Computed values

* phenacite (beryllium orthosilicate): PBE+D3 shear modulus (isotropic average) 96.9 GPa, Young's modulus (isotropic average) 247 GPa, Poisson's ratio of a randomly oriented polycrystal 0.274, C11 315 GPa, C12 136 GPa, C13 88.4 GPa; vs lab value: shear modulus = 98.9 GPa (isotropic average of measured elastic constants), C11 = 341.9 GPa (phenacite, single crystal, 298 K), C12 = 148 GPa, C13 = 136 GPa (phenacite, single crystal, 298 K)